Task: estimate the r²SCAN+U result for Ba2SmFe3O8 (space group P4/mmm) (remark: 4f moments left out).
Answer: largest atom-resolved magnetic moment 3.86 μ_B, μ_0M_s 0.00 T and ferromagnetic stabilization energy relative to the lowest competing magnetic order -247 meV per magnetic atom

Q: What does DFT (r2SCAN) give for La2Mn2Co15 (space group R-3m)?
A: The largest atom-resolved magnetic moment is 3.52 μ_B, the μ_0M_s is 1.44 T, the absolute spin polarisation at the Fermi level is 44 % and the ferromagnetic stabilization energy relative to the lowest competing magnetic order is 91 meV per magnetic atom.

Q: What does DFT (r2SCAN) give for ErMnSi (space group Pnma) (remark: 4f moments left out)?
A: The largest atom-resolved magnetic moment is 3.56 μ_B, the μ_0M_s is 0.00 T, the absolute spin polarisation at the Fermi level is 0.0 % and the ferromagnetic stabilization energy relative to the lowest competing magnetic order is -129 meV per magnetic atom.

Task: estimate the r²SCAN+U result for NiO(OH) (space group Pmn21).
Answer: largest atom-resolved magnetic moment 1.17 μ_B, μ_0M_s 0.39 T, absolute spin polarisation at the Fermi level 100 % and ferromagnetic stabilization energy relative to the lowest competing magnetic order 55.7 meV per magnetic atom

Task: estimate the DFT (r2SCAN) result for NaCoFeO3 (space group Cc).
Answer: largest atom-resolved magnetic moment 3.52 μ_B, μ_0M_s 0.00 T and ferromagnetic stabilization energy relative to the lowest competing magnetic order -202 meV per magnetic atom

Q: What does r²SCAN+rVV10 give for Rb2NaRuCl6 (space group P-3m1) (remark: the magnetic order is undecided)?
A: The largest atom-resolved magnetic moment is 0.74 μ_B, the μ_0M_s is 0.00 T and the ferromagnetic stabilization energy relative to the lowest competing magnetic order is 0.0 meV per magnetic atom.

Task: estimate the r²SCAN+U+rVV10 result for Ca2MoCl6 (space group Pmma).
Answer: largest atom-resolved magnetic moment 2.58 μ_B, μ_0M_s 0.00 T and ferromagnetic stabilization energy relative to the lowest competing magnetic order -267.7 meV per magnetic atom

Task: estimate the r²SCAN+U+rVV10 result for MnTiBr5 (space group C2221).
Answer: largest atom-resolved magnetic moment 4.52 μ_B, μ_0M_s 0.00 T and ferromagnetic stabilization energy relative to the lowest competing magnetic order -8 meV per magnetic atom

Q: What does r²SCAN+U give for CrVO5 (space group P4/nmm)?
A: The largest atom-resolved magnetic moment is 0.78 μ_B, the μ_0M_s is 0.00 T and the ferromagnetic stabilization energy relative to the lowest competing magnetic order is -10 meV per magnetic atom.

Task: estimate the r²SCAN+U result for MgAlCrO4 (space group P4122).
Answer: largest atom-resolved magnetic moment 2.42 μ_B, μ_0M_s 0.00 T and ferromagnetic stabilization energy relative to the lowest competing magnetic order -27 meV per magnetic atom

Task: estimate the r²SCAN+U+rVV10 result for WBI2Cl4 (space group Pmma).
Answer: largest atom-resolved magnetic moment 1.86 μ_B, μ_0M_s 0.00 T and ferromagnetic stabilization energy relative to the lowest competing magnetic order -176 meV per magnetic atom

Q: What does r²SCAN+rVV10 give for Ag2TcI6 (space group R-3)?
A: The largest atom-resolved magnetic moment is 2.24 μ_B, the μ_0M_s is 0.00 T and the ferromagnetic stabilization energy relative to the lowest competing magnetic order is -26 meV per magnetic atom.

Q: What does DFT (r2SCAN) give for FePd3H (space group Pm-3m)?
A: The largest atom-resolved magnetic moment is 3.67 μ_B, the μ_0M_s is 0.00 T, the absolute spin polarisation at the Fermi level is 0.0 % and the ferromagnetic stabilization energy relative to the lowest competing magnetic order is -92 meV per magnetic atom.

Task: estimate the r²SCAN+U result for KMn(SeO3)2 (space group P-1).
Answer: largest atom-resolved magnetic moment 3.41 μ_B, μ_0M_s 0.30 T and ferromagnetic stabilization energy relative to the lowest competing magnetic order 2 meV per magnetic atom

Q: What does DFT (r2SCAN) give for NaMnTe2 (space group Fd-3m)?
A: The largest atom-resolved magnetic moment is 4.22 μ_B, the μ_0M_s is 0.44 T, the absolute spin polarisation at the Fermi level is 100 % and the ferromagnetic stabilization energy relative to the lowest competing magnetic order is 35 meV per magnetic atom.

Task: estimate the r²SCAN+rVV10 result for VRe2O8 (space group P-3m1).
Answer: largest atom-resolved magnetic moment 1.75 μ_B, μ_0M_s 0.00 T and ferromagnetic stabilization energy relative to the lowest competing magnetic order -82 meV per magnetic atom

Q: What does DFT (r2SCAN) give for Y2Co17 (space group P63/mmc) (remark: the magnetic order is undecided)?
A: The largest atom-resolved magnetic moment is 1.93 μ_B, the μ_0M_s is 1.39 T and the absolute spin polarisation at the Fermi level is 67 %.
Experimentally, it has a saturation magnetisation of 1.26 T (hexagonal, 298 K).

Q: What does DFT (PBEsol) give for Ti3Mn (space group Pm-3n)?
A: The largest atom-resolved magnetic moment is 1.73 μ_B, the μ_0M_s is 0.00 T, the absolute spin polarisation at the Fermi level is 0.0 % and the ferromagnetic stabilization energy relative to the lowest competing magnetic order is -16 meV per magnetic atom.

Q: What does DFT (PBE) give for Np3Pd2As2Te (space group R-3m)?
A: The largest atom-resolved magnetic moment is 3.87 μ_B, the μ_0M_s is 0.81 T, the absolute spin polarisation at the Fermi level is 95 % and the ferromagnetic stabilization energy relative to the lowest competing magnetic order is 22 meV per magnetic atom.

Q: What does DFT (PBE) give for NpPd3 (space group Pm-3m)?
A: The largest atom-resolved magnetic moment is 3.25 μ_B, the μ_0M_s is 0.00 T, the absolute spin polarisation at the Fermi level is 0.0 % and the ferromagnetic stabilization energy relative to the lowest competing magnetic order is -25 meV per magnetic atom.
When NpPd3 (Pm-3m) is measured, the ordered moment is 2 μB (for Np, 4.2 K).

Q: What does DFT (r2SCAN) give for CoSbS (space group R3m) (remark: the magnetic order is undecided)?
A: The largest atom-resolved magnetic moment is 0.27 μ_B, the μ_0M_s is 0.00 T, the absolute spin polarisation at the Fermi level is 0.0 % and the ferromagnetic stabilization energy relative to the lowest competing magnetic order is -2.3 meV per magnetic atom.

Q: What does DFT (r2SCAN) give for TiNi2B2C (space group I4/mmm)?
A: The largest atom-resolved magnetic moment is 0.22 μ_B, the μ_0M_s is 0.12 T, the absolute spin polarisation at the Fermi level is 2 % and the ferromagnetic stabilization energy relative to the lowest competing magnetic order is 1 meV per magnetic atom.

Q: What does DFT (r2SCAN) give for UIr2Si2 (space group P4/nmm)?
A: The largest atom-resolved magnetic moment is 2.17 μ_B, the μ_0M_s is 0.00 T, the absolute spin polarisation at the Fermi level is 0.0 % and the ferromagnetic stabilization energy relative to the lowest competing magnetic order is -41 meV per magnetic atom.
As measured, it has an ordered moment of 0.1 μB (CaBe2Ge2 type, for U, neutron diffraction).

Q: What does r²SCAN+U give for MoReN2F4 (space group Imm2)?
A: The largest atom-resolved magnetic moment is 1.43 μ_B, the μ_0M_s is 0.00 T and the ferromagnetic stabilization energy relative to the lowest competing magnetic order is -74 meV per magnetic atom.

Task: estimate the DFT (r2SCAN) result for Ru2ZrSb (space group I4/mmm).
Answer: largest atom-resolved magnetic moment 0.53 μ_B, μ_0M_s 0.17 T, absolute spin polarisation at the Fermi level 100 % and ferromagnetic stabilization energy relative to the lowest competing magnetic order 3 meV per magnetic atom

Task: estimate the DFT (PBE) result for TaMn2 (space group Fd-3m).
Answer: largest atom-resolved magnetic moment 0.78 μ_B, μ_0M_s 0.43 T, absolute spin polarisation at the Fermi level 2 % and ferromagnetic stabilization energy relative to the lowest competing magnetic order 1 meV per magnetic atom

Task: estimate the DFT (r2SCAN) result for KTlTi2S4 (space group R-3m) (remark: the magnetic order is undecided).
Answer: largest atom-resolved magnetic moment 0.65 μ_B, μ_0M_s 0.00 T, absolute spin polarisation at the Fermi level 0.0 % and ferromagnetic stabilization energy relative to the lowest competing magnetic order -1 meV per magnetic atom

Task: estimate the r²SCAN+U result for Cs5Co2F12 (space group Cmmm) (remark: the magnetic order is undecided).
Answer: largest atom-resolved magnetic moment 0.91 μ_B, μ_0M_s 0.03 T and ferromagnetic stabilization energy relative to the lowest competing magnetic order 0.0 meV per magnetic atom

Task: estimate the r²SCAN+rVV10 result for CuCrO2 (space group R-3m).
Answer: largest atom-resolved magnetic moment 2.39 μ_B, μ_0M_s 0.00 T and ferromagnetic stabilization energy relative to the lowest competing magnetic order -22 meV per magnetic atom
As measured, it has an ordered moment of 2.8 μB (single crystal, for Cr, 5 K, neutron diffraction).

Task: estimate the r²SCAN+rVV10 result for γ-Fe2WO6.
Answer: largest atom-resolved magnetic moment 3.80 μ_B, μ_0M_s 0.00 T and ferromagnetic stabilization energy relative to the lowest competing magnetic order -164 meV per magnetic atom

Task: estimate the DFT (r2SCAN) result for B2 FeRh.
Answer: largest atom-resolved magnetic moment 3.43 μ_B, μ_0M_s 1.92 T, absolute spin polarisation at the Fermi level 82 % and ferromagnetic stabilization energy relative to the lowest competing magnetic order 56 meV per magnetic atom
As measured, FeRh (Pm-3m) has an ordered moment of 3 μB (CsCl structure, for Fe, neutron scattering) and a saturation moment per atom of 1.85 μB (CsCl-type, polycrystal, 52.0 at.% Rh; high-temperature ferromagnetic phase, extrapolated to 0 K, magnetization).

Task: estimate the hybrid DFT (HSE06) result for V3O5(OH) (space group Cm).
Answer: largest atom-resolved magnetic moment 1.56 μ_B, μ_0M_s 0.51 T and ferromagnetic stabilization energy relative to the lowest competing magnetic order 7 meV per magnetic atom